{"formula": "trigonal Mg2S5TeZn4", "sg": "P3, no. 143", "xc": "DFT-PBEsol", "E_form [eV atom⁻¹]": -0.93}
{"formula": "cubic Cu3S4Zr", "sg": "P-43m, no. 215", "xc": "DFT-r2SCAN", "E_form [eV atom⁻¹]": -0.70}
{"formula": "CsLuSe2", "sg": "P63/mmc", "xc": "MACE-MPA-0 (machine-learned potential)", "E_form [eV atom⁻¹]": -1.70}
{"formula": "tetragonal Pt8Zr", "sg": "I4/mmm, no. 139", "xc": "SevenNet-0 (machine-learned potential)", "E_form [eV atom⁻¹]": -0.47}
{"formula": "tetragonal AlNTa", "sg": "P4/nmm, no. 129", "xc": "r2SCAN-L", "E_form [eV atom⁻¹]": -0.65}
{"formula": "RaGa2H6", "sg": "R3m", "xc": "r2SCAN+rVV10", "E_form [eV atom⁻¹]": -0.14}
{"formula": "BaLa2O3", "sg": "P-3m1", "xc": "DFT-HSE06", "E_form [eV atom⁻¹]": -2.76}
{"formula": "tetragonal Ba6S2Se6Zr", "sg": "I4/mmm, no. 139", "xc": "DFT-PBEsol", "E_form [eV atom⁻¹]": -1.94}
{"formula": "trigonal La3LuS6", "sg": "P3m1, no. 156", "xc": "DFT-HSE06", "E_form [eV atom⁻¹]": -2.28}
{"formula": "monoclinic S3TeW2", "sg": "Pm, no. 6", "xc": "optPBE-vdW", "E_form [eV atom⁻¹]": -0.69}
{"formula": "Ba2HfOS3", "sg": "Immm", "xc": "MS-PBEl", "E_form [eV atom⁻¹]": -2.34}
{"formula": "Ti7Ge", "sg": "Pm-3", "xc": "DFT-r2SCAN", "E_form [eV atom⁻¹]": -0.16}
{"formula": "tetragonal Ag2LaSi2", "sg": "I4/mmm, no. 139", "xc": "DFT-PBEsol", "E_form [eV atom⁻¹]": -0.54}
{"formula": "tetragonal P2ScV2Zr", "sg": "I4mm, no. 107", "xc": "DFT-r2SCAN", "E_form [eV atom⁻¹]": -1.22}
{"formula": "NaSc2BiO6", "sg": "R3", "xc": "DFT-PBEsol", "E_form [eV atom⁻¹]": -2.37}
{"formula": "orthorhombic GeMoSiTi", "sg": "Pmm2, no. 25", "xc": "DFT (LDA)", "E_form [eV atom⁻¹]": -0.37}
{"formula": "monoclinic GaInSb6Y4", "sg": "Cm, no. 8", "xc": "DFT-r2SCAN", "E_form [eV atom⁻¹]": -0.69}
{"formula": "cubic Be4OS3", "sg": "P-43m, no. 215", "xc": "RPA@r2SCAN", "E_form [eV atom⁻¹]": -1.62}
{"formula": "L12 ZrAl3", "sg": "Pm-3m", "experimental value": "ZrAl3 (I4/mmm): formation enthalpy -206 kJ/mol (at 298 K, by solution calorimetry)", "xc": "PET-OMat-S (machine-learned potential)", "E_form [eV atom⁻¹]": -0.47}
{"formula": "tetragonal GaNiPt2", "sg": "P4/mmm, no. 123", "xc": "MACE-MPA-0 (machine-learned potential)", "E_form [eV atom⁻¹]": -0.45}
{"formula": "orthorhombic CaIn2O4", "sg": "Cmcm, no. 63", "xc": "rev-vdW-DF2", "remark": "doubtful: it includes the strain energy of another functional's geometry", "E_form [eV atom⁻¹]": -2.18}
{"formula": "rhombohedral AlAs3B4N2", "sg": "R3m, no. 160", "xc": "SCAN+rVV10", "remark": "doubtful: it includes the strain energy of another functional's geometry", "E_form [eV atom⁻¹]": -0.30}
{"formula": "Hf2TaAlC4", "sg": "Pmmm", "xc": "PET-OMAD-S (machine-learned potential)", "E_form [eV atom⁻¹]": -0.55}
{"formula": "cubic AlCaHfIr", "sg": "F-43m, no. 216", "xc": "BEEF-vdW", "E_form [eV atom⁻¹]": -0.43}
{"formula": "A15 CoV3", "xc": "DFT-HSE06", "remark": "doubtful: it includes the strain energy of another functional's geometry", "E_form [eV atom⁻¹]": -0.06}
{"formula": "tetragonal LiSc8ZnZr2", "sg": "I4/mmm, no. 139", "xc": "DFT-r2SCAN", "E_form [eV atom⁻¹]": -0.03}
{"formula": "rhombohedral GeNaP", "sg": "R3m, no. 160", "xc": "RPA@r2SCAN", "E_form [eV atom⁻¹]": -0.37}
{"formula": "tetragonal AuCu2Zn", "sg": "I-4m2, no. 119", "xc": "DFT-r2SCAN", "E_form [eV atom⁻¹]": -0.12}
{"formula": "monoclinic CGe2PbSi3Sn", "sg": "Pm, no. 6", "xc": "DFT (LDA)", "E_form [eV atom⁻¹]": 0.39}
{"formula": "rhombohedral Cl6CsNa2Rh", "sg": "R-3, no. 148", "xc": "vdW-DF3-opt2", "E_form [eV atom⁻¹]": -1.55}
{"formula": "In2Al3As3Sb2", "sg": "Imm2", "xc": "vdW-DF-cx", "remark": "doubtful: it includes the strain energy of another functional's geometry", "E_form [eV atom⁻¹]": -0.24}
{"formula": "tetragonal AsGeLaRu2", "sg": "I4mm, no. 107", "xc": "DFT-PBEsol", "E_form [eV atom⁻¹]": -0.76}